First-principles data

| Crystal | Space group | Case | Theory | Remark | Result | experiment |
|---|---|---|---|---|---|---|
| tetragonal Sc4ZrPd5 | P4/mmm, No. 123 | - | DFT-HSE06 | - | average DOS within approximately ±0.2 eV of the Fermi level 0.586 states/eV per atom | - |
| tetragonal MnAuZn6 | P4/mmm, No. 123 | Ag-on-Zn substitution (next to 4 Mn and 8 Zn), 4.17% Ag | DFT-r2SCAN | - | average DOS within approximately ±0.4 eV of the Fermi level 0.280 states/eV per atom; spin polarization near E_F -24.15 %; total spin magnetic moment of the cell 14.12 Bohr magnetons; largest on-site spin moment 3.573 Bohr magnetons | - |
| alpha-Si3N4 | P31c | - | TM | doubtful: it includes the strain energy of another functional's geometry | formation energy -1.21 eV/atom | formation enthalpy -828.7 kJ/mol (powder, 298.15 K, fluorine combustion calorimetry) |
| Mg2SeTe | P4/mmm | (110) surface, 17.1 Å film | DFT-HSE06 | - | E_surf 0.19 J/m^2 | - |
| tetragonal BaPtGe3 | I4mm, No. 107 | Fe-on-Pt substitution, 1 in 5 | DFT-PBEsol | - | substitutional energy 1.74 eV | - |
| orthorhombic HfRuSi | Pnma, No. 62 | (010) facet, 8.1 Å film | DFT-HSE06 | - | average DOS within approximately ±0.2 eV of the Fermi level 0.493 states/eV per atom | - |
| tetragonal LiF | I4/mmm, No. 139 | under -1.6% of biaxial strain in the (001) plane | DFT-PBEsol | - | calculated max. energy gap near E_F 9.233 eV; calculated E_LUMO − E_HOMO 9.233 eV | unstrained LiF (Fm-3m): band gap 13.6 eV (direct, at zone centre) |
| tetragonal CaRh2GaSi | I4mm, No. 107 | - | DFT-r2SCAN | - | unit-cell edge length a 4.153 Å; unit-cell edge length c 10.07 Å | - |
| Sn3Te2S2 | P-1 | - | DFT-HSE06 | - | calculated electronic band gap 0.00 eV | - |
| hexagonal Y6Cu6TeSe2 | P-62m, No. 189 | - | DFT (LDA) | doubtful: it includes the strain energy of another functional's geometry | Y2Cu2Te–Y2Cu2Se mixing energy (P-6m2 endmembers as reference) 5.764 meV/atom | - |
| tetragonal perovskite BaTiO3 | - | Sc-on-Ba substitution, 1 in 8 | rev-vdW-DF2 | doubtful: it includes the strain energy of another functional's geometry | substitutional energy 0.66 eV | - |
| wurtzite InP | P63mc | Sb substituting for P, 1 in 18 | OFR2 | - | calculated max. energy gap near E_F 0.601 eV; calculated E_LUMO − E_HOMO 0.601 eV | InP (P63mc): band gap 1.42 eV (nanostructure, 300 K, photoluminescence) |
| stannite-type Cu2HgSnTe4 | - | Pd-on-Sn substitution, 1 in 4 | DFT-HSE06 | doubtful: a missing or small moment may come from starting with too little spin, or none | substitutional energy 1.39 eV | - |
| tetragonal Ta5VSn2 | P-4m2, No. 115 | - | DFT-r2SCAN | - | average DOS within approximately ±0.4 eV of the Fermi level 1.012 states/eV per atom | - |
| orthorhombic Pt5Ga3 | Pbam, No. 55 | - | DFT-r2SCAN | - | calculated electronic band gap 0.00 eV | - |
| MnAu3 | - | (0001) surface slab, about 9 Å thick, with Cu for the outermost Au | PBEsol+DMFT | - | calculated electronic band gap 0.00 eV | - |
| tetragonal Ta4Ir5 | I4/mmm, No. 139 | - | TM | doubtful: it includes the strain energy of another functional's geometry | formation energy -0.57 eV/atom | - |
| triclinic ordered Cd0.2Hg0.8Se0.6S0.4 | P1, No. 1 | - | DFT-HSE06 | doubtful: it includes the strain energy of another functional's geometry | CdHg4Se5–CdHg4S5 mixing energy (I-4 endmembers as reference) 5.470 meV/atom | - |
| Cu2ZnO4 | R3m | neutral O vacancy (site 2 of 4), 28-atom cell | DFT-r2SCAN | - | average DOS within approximately ±0.4 eV of the Fermi level 0.568 states/eV per atom | - |
| monoclinic Y5Ir2O12 | C2/m, No. 12 | - | vdW-DF-C09 | - | calculated electronic band gap 0.00 eV | - |
| tetragonal RhAl3 | P42/mnm, No. 136 | - | DFT (LDA) | - | average DOS within approximately ±0.4 eV of the Fermi level 0.226 states/eV per atom | - |
| Co2AlSi2 | P-3m1 | - | DFT-HSE06 | - | average DOS within approximately ±0.4 eV of the Fermi level 0.235 states/eV per atom | - |
| monoclinic ScHf2ZrN4 | P2/m, No. 10 | - | DFT-PBEsol | - | average DOS within approximately ±0.4 eV of the Fermi level 0.284 states/eV per atom | - |
| triclinic ordered Ba0.5Sr0.5CuO4 | P1, No. 1 | - | DFT-PBEsol | doubtful: it relaxed to a cell whose proportions differ from the given one's by over 8% | direction-averaged hole mass m_h (harmonic mean) 2.617 m0; BaCuO4–SrCuO4 mixing energy (P-1 endmembers as reference) 5.146 meV/atom | - |